formula & space group & system & method & remark & result & observed \\
\hline
Li2CdZnF6 & R3 & - & HSE06@PBE & - & calculated smallest direct gap 6.288 eV & - \\
O6 Sn1 Sr2 Zr1 & I4/m & - & PBEsol & doubtful: it includes the strain energy of another functional's geometry & formation energy -2.86 eV per atom & - \\
CuPt-ordered Ga₀.₅Al₀.₅As & - & - & PBE & - & calculated smallest direct gap 0.668 eV & - \\
O8 Ti3 V1 & P4̄m2 & uniaxially strained by +3% along [001] & PBEsol & - & largest spin moment on one atom 0.787 μB & - \\
As2 In3 P1 & P3m1 & - & PBE & doubtful & shear modulus (Hill average) 24.54 GPa; Young's modulus (Hill average) 63.56 GPa; elastic constant C11 87.71 GPa; elastic constant C12 38.75 GPa; elastic constant C13 28.04 GPa; elastic constant C33 99.92 GPa & - \\
CoTa₂O₆ (cobalt tantalate) & P4₂/mnm & treated as non-magnetic & r²SCAN & - & energy relative to the ferromagnetic start 1280 meV per Co atom & - \\
cinnabar HgTe & P3121 & - & PBEsol & - & calculated band gap 0.32 eV & HgTe (zincblende, F-43m): band gap = 0.0 eV (298 K, zero-gap, direct) \\
Co1 Pd1 & P6̄m2 & using the CoCu cell parameters & PBE & - & mean distance to the nearest neighbour 2.495 Å; mean distance from the Pd site to its 12 nearest neighbours 2.531 Å & - \\
Bi1 Nb1 O6 Pb2 & Pmm2 & - & PBE & - & volume 18.0 Å³ per atom & - \\
MoTe₂ (molybdenum ditelluride) & - & free-standing 2D crystal, biaxial in-plane strain ε = -0.5% & PBEsol & - & electron affinity 3.71 eV & - \\
Ag2CO3 & C2/m & on the lattice of Na2CO3 & HSE06 & - & calculated band gap 2.32 eV & unstrained Ag2CO3 (monoclinic, P21/m): band gap = 2.5 eV \\
Ba2TiSnO6 & P4/mmm & -1% biaxial strain in the (001) plane & r²SCAN & - & lattice constant a 4.033 Å; lattice constant c 8.170 Å; density 6.712 g/cm³; mean distance to the nearest neighbour 2.165 Å; shortest distance from Ti to its first shell of neighbours 1.969 Å; longest distance from Ti to its first shell of neighbours 2.017 Å & - \\
BaSrTi2O6 & P4/mmm & - & PBE & - & calculated smallest direct gap 1.964 eV & BaSrTi2O6 (alloy, Pm-3m): smallest direct gap = 3.96 eV (film, optical transmittance) \\
SnSSe & P-3m1 & +1% biaxial strain in the (0001) plane & PBE+D3(BJ) & - & strain normal to the (0001) plane -1.061 % & - \\
ordered In₁.₅Al₀.₅O₃ & R3 & -0.8% biaxial strain parallel to (0001) & PET-OMat-S (machine-learned potential) & - & volume 11.9 Å³ per atom & - \\
rhombohedral BiFeO3 & R3c & - & PBE & - & formation energy -1.21 eV per atom & - \\
ordered GeS₀.₅Se₀.₅ & Pmn2₁ & - & HSE06@PBE & - & calculated smallest direct gap 1.633 eV & GeS0.5Se0.5 (alloy, Pnma): smallest direct gap = 1.38 eV (polarised absorption and photoreflectance) \\
I1 K1 Pt1 S6 & P312 & -1.5% biaxial strain parallel to (101̄0) & MACE-MPA-0 (machine-learned potential) & - & energy relative to the unstrained cell 1.154 meV/atom; mean in-plane stress, positive in tension -0.407 GPa & - \\
CaMnFeP2 & I-4m2 & - & PBEsol & - & volume 14.2 Å³ per atom & - \\
ordered PbS₀.₅Se₀.₅ & P2/m & - & PBEsol & - & lowest optical phonon at the zone centre (negative if imaginary) 33.72 cm⁻¹ & - \\
InGaPAs & P-4m2 & -1.2% biaxial strain in the (110) plane & PBE & without LO-TO splitting & highest zone-center phonon frequency 333 cm⁻¹ & - \\
CaCO₃ (calcium carbonate) & Ama2 & +2% biaxial strain parallel to (001) & PET-OMat-S (machine-learned potential) & - & energy relative to the unstrained cell 2.655 meV/atom; mean in-plane stress, positive in tension 1.669 GPa & - \\
Cu1 O2 Sn1 & P4mm & uniaxially strained by +3% along [001] & PBE+D3(BJ) & - & density of states within about 0.2 eV of the Fermi level 0.441 states/eV per atom; mean Fermi velocity 3.247 10⁵ m/s; uniaxial stress, positive in tension 0.279 GPa & - \\
CoPt & Imm2 & - & MACE-MPA-0 (machine-learned potential) & - & shear modulus (Hill average) 105.5 GPa; Young's modulus (Hill average) 276.0 GPa & CoPt (phase not stated): Young's modulus = 196.13 GPa (tempered after quenching, partly ordered) \\